Calculated properties

[PBE] CsCl-type CsI: mean electronic relative permittivity = 3.194, long-wavelength refractive index (mean over directions) = 1.787, birefringence (extraordinary less ordinary index) = 0.000 [experiment: electronic permittivity = 3.02, refractive index = 1.79 (emission peak 550 nm)]
[PBEsol] tetragonal Ga₂AsBi in #115, on the lattice of Ga2AsSb (remark: doubtful): elastic constant C44 = 29.98 GPa, Poisson's ratio (Hill average) = 0.337, longitudinal speed of sound in a polycrystal = 3.782 km/s, transverse speed of sound in a polycrystal = 1.877 km/s, elastic Debye temperature = 212.9 K
[PBE] monoclinic MnCrSi₂ in #4: density of states within about 0.2 eV of the Fermi level = 0.783 states/eV per atom, spin polarisation near the Fermi level = -0.13 %, largest spin moment on one atom = 1.247 μB
[TPSS] trigonal Pb₂Ag₅O₆ in #162: density of states within about 0.4 eV of the Fermi level = 0.102 states/eV per atom
[PBE0@PBE] monoclinic Sn₃GeSi₂N₈ in #6, -0.75% biaxial strain in the (100) plane: computed band gap = 3.27 eV
[PET-OMat-S (machine-learned potential)] tetragonal FeMnLi₂O₄ in #119, +1% uniaxial strain along [110]: energy relative to the unstrained cell = 0.648 meV/atom, uniaxial stress, positive in tension = 2.230 GPa
[PBE] ReWS₄, sheet, +0.5% biaxial strain in its plane: work function = 4.31 eV
[PBEsol] MoSe₂, sheet, on the lattice of MoS2: mean distance to the nearest neighbour = 2.493 Å, height between the outermost atoms = 3.425 Å, mean distance from the Se site to its 3 nearest neighbours = 2.493 Å
[MACE-MPA-0 (machine-learned potential)] hexagonal Pb₃CuZr₅ in #193, at 0.5 GPa: volume = 22.2 Å³ per atom
[PBE] orthorhombic CuNi in #65 (remark: doubtful): density of states within about 0.2 eV of the Fermi level = 0.864 states/eV per atom
[PBEsol] trigonal AlGaN₂ in #156, +3% biaxial strain in the (0001) plane: hole mass (harmonic mean over directions) = 0.571 m_e, energy relative to the unstrained cell = 25.31 meV/atom, mean in-plane stress, positive in tension = 11.77 GPa
[LDA] tetragonal ZnCdMg₂O₄ in #123, +3% biaxial strain in the (001) plane: energy relative to the unstrained cell = 14.81 meV/atom, mean in-plane stress, positive in tension = 7.317 GPa
[PBE] tetragonal Ti₂SrCaO₆ in #99, +1.5% biaxial strain in the (001) plane: computed smallest direct gap = 2.368 eV
[r2SCAN] tetragonal NbBiPb₂O₆ in #123, at 2 GPa: density of states within about 0.2 eV of the Fermi level = 0.191 states/eV per atom
[PBEsol] B2 AlRh in Pm-3m: density of states within about 0.2 eV of the Fermi level = 0.268 states/eV per atom
[SevenNet-l3i5 (machine-learned potential)] rhombohedral WCa₃O₆ in #148: volume = 14.4 Å³ per atom [experiment: WCa3O6 (P21/c): volume = 12.91 Å³/atom (diffraction)]
[SevenNet-0 (machine-learned potential)] cubic Cs₂IBr in #225, +0.8% biaxial strain in the (001) plane: lowest optical phonon at the zone centre (negative if imaginary) = -30.55 cm⁻¹
[GLLB-SC] orthorhombic ZnCs₂S₂ in #72, +3% biaxial strain in the (001) plane: computed band gap = 5.55 eV
[PBEsol] orthorhombic GeSiCSn in #25: density of states within about 0.2 eV of the Fermi level = 0.289 states/eV per atom, mean Fermi velocity = 8.149 10⁵ m/s
[PBE] MgN2 in I4/mmm: density of states within about 0.2 eV of the Fermi level = 0.533 states/eV per atom, mean Fermi velocity = 4.079 10⁵ m/s
[PBE] trigonal Tl₂MgC₂ in #164: energy of formation = 1.27 eV per atom
[PBEsol] monoclinic Zn₂Pb₂Se₃Te in #6: computed smallest direct gap = 0.926 eV
[optB86b-vdW] TiPtS2Se2 in Pm: volume = 20.3 Å³ per atom
[PBEsol+D3] trigonal GaIn₃Se₄ in #156 (remark: doubtful: it includes the strain energy of another functional's geometry): energy of formation = -0.49 eV per atom